Simulation summary

Q: What does DFT-r2SCAN give for UPdGe in Pnma?
A: The density ρ is 11.46 g/cm³, the signed distance to the hull of all other phases (positive above) is -125 meV/atom, the cohesive energy of the solid is 5.14 eV atom⁻¹ and the total DOS at the Fermi energy is 0.63 per eV per atom.

Task: estimate the DFT-PBE result for rhombohedral Sc₃Zr(BO₃)₄ in R32, rhombohedral.
Answer: V/N 11 Å³ per atom

Experimentally, Mn2FeO4 (spinel) has a saturation moment per atom of 0.221 μB.
Task: estimate the DFT-r2SCAN result for Mn2FeO4 in C2/c.
Answer: highest magnetic moment on any atom 3.83 μB, saturation magnetic polarisation J_s 0.00 T and magnetic energy difference ΔE = E_other − E_FM (lowest-energy other order) -171 meV per magnetic atom

Task: estimate the DFT-r2SCAN result for hexagonal TiTaP in P6̄2m, hexagonal.
Answer: density ρ 9.42 g/cm³, signed distance to the hull of all other phases (positive above) 131 meV/atom, cohesive energy of the solid 6.22 eV atom⁻¹ and total DOS at the Fermi energy 0.98 per eV per atom

Task: estimate the r2SCAN+rVV10 result for orthorhombic CsNiPdF₅ in Imma, orthorhombic.
Answer: modulus of rigidity (G) 17 GPa and tensile modulus 45 GPa

Q: What does DFT-r2SCAN give for hexagonal Mn₂ReN₃ in P6₃/mmc, hexagonal?
A: The calculated energy band gap is 0.0 eV.

Task: estimate the rev-vdW-DF2 result for hexagonal Zr₂BeP₂ in P6₃/mmc, hexagonal.
Answer: E_form -1.1 eV atom⁻¹

As measured, CdS (F-43m) has a volume of 24.81 Å³/atom (diffraction).
Q: What does DFT-r2SCAN give for cubic cadmium sulfide in F4̄3m, cubic?
A: The V/N is 25 Å³ per atom.

Q: What does r2SCAN+rVV10 give for tetragonal Hg₄AsI in P4/nbm, tetragonal?
A: The V/N is 30 Å³ per atom.

Q: What does DFT-r2SCAN give for rhombohedral Mn₅Nb₂O₁₂ in R3̄, rhombohedral?
A: The E_form is -2.4 eV atom⁻¹.

Task: estimate the r2SCAN+rVV10 result for Cs2PbSn in Pnn2.
Answer: V/N 49 Å³ per atom

Task: estimate the DFT-HSE06 result for triclinic CuOsF₆ in P1̄, triclinic.
Answer: E_form -1.8 eV atom⁻¹

Task: estimate the HSE06 with spin-orbit coupling result for K3BiF6 in R3.
Answer: difference between the direct and fundamental band gaps (HSE06+SOC) 0.00 eV and E_g(HSE06) − E_g(HSE06+SOC) 0.67 eV

Task: estimate the HSEsol result for orthorhombic K₂PdP₂ in Cmcm, orthorhombic.
Answer: magnetic moment 0.0 μB/atom

Task: estimate the DFT-r2SCAN result for cubic Ba₂InRuO₆ in Fm3̄m, cubic.
Answer: E_form -2.2 eV atom⁻¹

Task: estimate the DFT-r2SCAN result for Mg2VN3 in Cmc21.
Answer: magnetic moment 0.0 μB/atom

Q: What does DFT-PBE give for tetragonal TmOCl in P4/nmm, tetragonal?
A: The V/N is 20 Å³ per atom.

Experimentally, AgReO4 (I41/a) has a volume of 14.18 Å³/atom (297 K, diffraction).
Q: What does r2SCAN+rVV10 give for AgReO4 in I41/a?
A: The V/N is 13 Å³ per atom.

Task: estimate the r2SCAN+rVV10 result for rhombohedral CsPbCl₃ (cesium lead chloride) in R3̄, rhombohedral.
Answer: E_form -1.8 eV atom⁻¹

Q: What does DFT-PBE give for cubic BaZrF₆ (barium hexafluorozirconate) in Fm3̄m, cubic?
A: The magnetic moment is 0.0 μB/atom.

Experimentally, LuPt (Pnma) has a formation enthalpy of -236.8 kJ/mol (298 K, high temperature calorimetry).
Q: What does DFT-PBE give for cubic LuPt in Pm3̄m, cubic?
A: The E_form is -1.2 eV atom⁻¹.

Task: estimate the r2SCAN+rVV10 result for orthorhombic K₂Tl₄Cu₃Cl₁₀ in Pmm2, orthorhombic.
Answer: E_form -1.2 eV atom⁻¹

Task: estimate the DFT-PBE result for defect pyrochlore PbIrO₃.
Answer: E_form -0.9 eV atom⁻¹

Q: What does DFT-r2SCAN give for hexagonal UNiP in P6₃/mmc, hexagonal?
A: The exothermicity of the reaction with ice is 2.89 eV per molecule.